DFT results

According to PET-OMat-S (machine-learned potential), CrZnSe2 (chromium zinc selenide) (P3m1) has a K_0 of 54 GPa. At the revPBE level, a 2D sheet of Bi2As2SeS3Te2 (on the lattice of Bi2Sb2SeS3Te2) shows a calculated minimum direct band gap of 0.968 eV. According to DFT-PBE, Sc2GaAl2N5 (C2/m) (on the lattice of Sc2InAl2N5) has a direction-averaged hole mass m_h (harmonic mean) of 0.447 m_e. According to DFT-PBEsol, Fe4CoPt2Ni intermetallic (Amm2) (+1.8% shear strain between [001] and [010]) has a mean distance to the closest neighbouring atom of 2.498 angstrom, a shortest Co nearest-neighbour distance of 2.439 angstrom and a longest center-to-vertex distance in the Co coordination polyhedron of 2.719 angstrom. According to HSE06@PBE, InGa4AlP6 (indium gallium aluminum phosphide) (R3) (-1% biaxial strain in the (0001) plane) has a calculated bandgap energy of 2.09 eV. At the DFT (LDA) level, RuO4 (C2/c) shows a calculated minimum direct band gap of 2.398 eV. According to B3LYP, InAlSb2 (P-4m2) (+1% biaxial strain in the (110) plane) has a calculated minimum direct band gap of 1.489 eV. According to DFT-r2SCAN, TiTaO4 (Cmc21) has an electronic DOS in a window of about ±0.4 eV centered on the Fermi energy of 0.206 states/eV per atom, a spin polarization near the Fermi level of 93.98 % and a maximum site-projected spin moment of 0.883 Bohr magnetons. At the DFT-PBEsol level, HgAs2O6 (P-31m) (+0.75% biaxial strain in the (0001) plane) shows a volume of 11.7 Å^3/atom. Experimentally, unstrained HgAs2O6 (P-31m) has a volume of 11.28 Å³/atom (293 K, diffraction). According to r2SCAN+D3(BJ), molybdenum sulfide selenide (MoSeS) (P-3m1) has an a-axis lattice constant of 3.233 angstrom, a unit-cell parameter c of 25.34 angstrom, a mass density of 5.994 g/cm3, a mean distance to the closest neighbouring atom of 2.464 angstrom, a shortest S nearest-neighbour distance of 2.416 angstrom and a longest center-to-vertex distance in the S coordination polyhedron of 2.416 angstrom. According to r2SCANh, Ga2YBN4 (P3m1) has a calculated minimum direct band gap of 2.626 eV. According to CHGNet 0.3.0 (machine-learned potential), tantalum pentoxide (Ta2O5) (I4/mmm) has a volume of 19.2 Å^3/atom. In experiments on Ta2O5 (Pmmm), the volume is 12.73 Å³/atom (diffraction). According to DFT-PBE, W6CdSiSe6 (P-6) has an electronic DOS in a window of about ±0.4 eV centered on the Fermi energy of 0.342 states/eV per atom. At the PBE0@PBE level, MgCdSiGeO6 (R3) shows a calculated bandgap energy of 5.27 eV. At the DFT-PBE level, Tb3VPdC (terbium vanadium palladium carbide) (P2_1) shows an enthalpy of formation of -0.04 eV per atom. At the PET-MAD-S 1.6 (machine-learned potential) level, a 2D sheet of GeBi2Te4 (remark: without LO-TO splitting) shows a highest Γ-point phonon frequency of 164 1/cm. At the PBE+D2 level, Ni6BSi2 (P-62m) (+1% biaxial strain in the (0001) plane, other dimensions held) shows an electronic DOS in a window of about ±0.2 eV centered on the Fermi energy of 0.473 states/eV per atom. According to PBE+D3(BJ), Al2AsSb (R3m) has an effective mass of electrons of 0.11 m_e. According to DFT-PBE, Pt5Ga3 intermetallic (Cmmm) has a calculated bandgap energy of 0.00 eV. At the DFT-PBE level, alpha-manganese telluride (P6_3/mmc) (-3% biaxial strain in the (0001) plane, other dimensions held) shows an average Fermi velocity of 3.433 10⁵ m/s, a maximum site-projected spin moment of 3.715 Bohr magnetons and a direction-averaged in-plane stress σ_ip (positive for tension) of -3.241 GPa. When unstrained MnTe (NiAs type, P63/mmc) is measured, the ordered moment is 5 μB (for Mn). At the DFT-r2SCAN level, InAlPAs (P3m1) shows a Voigt–Reuss–Hill shear modulus of 37.81 GPa, a VRH Young's modulus of 96.45 GPa, a C11 of 124.7 GPa, a C12 of 48.87 GPa and a C13 of 36.25 GPa. According to PBE0@PBE, CdSnSiGeO7 (P1) (+2% biaxial strain in the (001) plane) has a calculated bandgap energy of 4.38 eV. At the DFT (LDA) level, iron platinum (FePt) (P-6m2) (at 8 GPa) shows an electronic DOS in a window of about ±0.2 eV centered on the Fermi energy of 0.851 states/eV per atom, an average Fermi velocity of 3.772 10⁵ m/s, a spin polarization near the Fermi level of -16.61 % and a maximum site-projected spin moment of 2.618 Bohr magnetons. Measurements on FePt (chemically ordered) at ambient pressure find an ordered moment of 2.8 μB (for Fe, neutron diffraction). According to optB88-vdW, ScAlNb2O8 (scandium aluminum niobium oxide) (C222) (+1.2% biaxial strain in the (010) plane) has a calculated minimum direct band gap of 1.812 eV. At the MACE-MPA-0 (machine-learned potential) level, Fe3CoB4 (iron cobalt boride) (Imm2) (+1% uniaxial strain along [100], other dimensions held) shows an elastic strain energy of 0.893 meV atom⁻¹ and a σ_uniaxial (tensile > 0) of 3.662 GPa. According to DFT-r2SCAN, NaScZn4As4 (P2/m) has an enthalpy of formation of -0.61 eV per atom. According to WC, Ca2SO (P4/mmm) (on the lattice of Cd2SO) has a calculated minimum direct band gap of 1.959 eV. At the PET-OMat-S (machine-learned potential) level, HfMoVC2 (hafnium molybdenum vanadium carbide) (R3m) (remark: without LO-TO splitting) shows a highest Γ-point phonon frequency of 651 1/cm. At the r2SCAN+rVV10 level, NiSi2 (Fm-3m) shows an electronic DOS in a window of about ±0.2 eV centered on the Fermi energy of 0.271 states/eV per atom and an average Fermi velocity of 6.706 10⁵ m/s. At the DFT-PBEsol level, ZrSiO4 (I41/amd) (+1.5% uniaxial strain along [001]) shows a direction-averaged hole mass m_h (harmonic mean) of 2.132 m_e, an elastic strain energy of 2.619 meV atom⁻¹ and a σ_uniaxial (tensile > 0) of 5.229 GPa. At the DFT-PBE level, CeAgCuGe2 (cerium silver copper germanide) (I-4m2) (+0.5% biaxial strain in the (001) plane) shows a total magnetic moment per atom of 0.14 μB per atom. At the PBE+D3(BJ) level, In2Ga2SSe3 (P3m1) (+1% uniaxial strain along [1-100]) shows an avg. transverse strain ε_T of -0.261 %.